Within PBEsol, MnCrN2F2 (space group Cmmm) (1 + 1 superlattice) is found to have a mean nearest-neighbour (NN) distance of manganese for a coordination number of 6 of 2.083 angstrom. Within PBEsol, GaAlPAs (space group P-4m2) (periodic 2/2 multilayer) is found to have an electron effective mass m* of 0.30 m_e. BiNb3TaAsP2 (space group Pmm2) (periodic 1/1 multilayer) was studied in PET-OMAD-S (machine-learned potential), where its atomic volume equals 17.7 Å^3/atom. Within PET-OMat-S+D3(BJ) (machine-learned potential), Sn2MgI3Br3 (space group P-31m) (periodic 2/2 multilayer) is found to have a Hill shear modulus of 10.71 GPa, a polycrystalline Young's modulus (Hill) of 28.67 GPa, a stiffness matrix element C11 of 41.48 GPa, a stiffness matrix element C12 of 22.15 GPa, a stiffness matrix element C13 of 24.79 GPa and a stiffness matrix element C33 of 39.52 GPa. Within PET-OMat-S (machine-learned potential), AgCuNiSn (space group Pm) is found to have an atomic volume of 15.5 Å^3/atom. Within optB88-vdW, PtNiGe2 (space group Pmn21) is found to have a formation energy per atom of -0.27 eV/atom. AlBNP (space group P-6m2) was studied in PBE+D3(BJ), where its atomic volume equals 14.1 Å^3/atom. Within LDA, Al2AsP (space group R3m) is found to have a directionally averaged hole effective mass (harmonic mean) of 0.279 m_e. A freestanding sheet of BiSbSe3 was studied in LDA, where its theoretical E_gap equals 0.57 eV. Within PET-MAD-S 1.6+D3(BJ) (machine-learned potential), Zn2GeSe2S2 (space group P-42m) (periodic 2/2 multilayer) is found to have a bulk modulus of 46 GPa. tungsten disulphide (WS2) (space group P63/mmc) was studied in PBE+D3(BJ), where its atomic volume equals 17.4 Å^3/atom. When it is measured, the volume is 17.68 Å³/atom (diffraction). platinum diarsenide (PtAs2) (space group C2/c) was studied in PBEsol (remark: doubtful), where its ⟨ε∞⟩ equals 24.77 and its zero-frequency electronic refractive index (directional average) equals 4.977. Within LDA, rock-salt barium telluride is found to have a directionally averaged hole effective mass (harmonic mean) of 0.361 m_e. Within LDA, the titanium molybdenum nitride TiMoN2 (space group P-6m2) is found to have a lattice parameter along the a axis of 2.853 angstrom, a c of 5.311 angstrom, a density of 7.624 g/cc, a mean nearest-neighbour distance of 2.114 angstrom and a mean nearest-neighbour (NN) distance of titanium for a coordination number of 6 of 2.118 angstrom. Within PBE, a freestanding sheet of tungsten telluride (WTe2) (2L, parallel orientation, Te eclipsing Te) is found to have an E_vac − E_CBM of 3.55 eV. Within PBEsol, cubic caesium germanium bromide (space group Pm-3m) is found to have a formation energy per atom of -1.26 eV/atom. Within MACE-MPA-0 (machine-learned potential), the barium tantalum tin oxide Ba2TaSnO6 (space group R-3m) (periodic 2/2 multilayer) is found to have a bulk modulus of 82 GPa. Within PET-MAD-S 1.6+D3(BJ) (machine-learned potential), a freestanding sheet of ZrSSe (bilayer, parallel stacking, S over Se) is found to have an interlayer binding energy Eb of the two sheets of 0.233 J m-2. A freestanding sheet of SnSb2Te4 (bilayer, one layer rotated by 180°, Te directly above Te) was studied in rVV10, where its interlayer binding energy Eb of the two sheets equals 0.244 J m-2. In2CuAgSe2S2 (space group P-4) (periodic 2/2 multilayer) was studied in AM05 (remark: doubtful: so small a gap may close between the k-points), where its theoretical E_gap equals 0.09 eV. Li2ZnO2 (space group P-3m1) was studied in PET-OMat-S (machine-learned potential), where its atomic volume equals 9.0 Å^3/atom. SnVSe2S2 (space group P3m1) (periodic 2/2 multilayer) was studied in PBE+D3(BJ), where its density of electronic states g(E) within roughly 0.4 eV on either side of the Fermi level equals 0.475 states/eV per atom, its spin polarization P close to the Fermi level equals 68.86 % and its largest local magnetic moment (spin contribution) equals 1.167 μ_B. TaNbTiCN2 (space group Pm) (1 + 1 superlattice) was studied in PET-OMAD-S (machine-learned potential), where its bulk modulus equals 254 GPa. Within HSEsol, a freestanding sheet of PbSb2Te4 is found to have an ionization potential of 5.46 eV.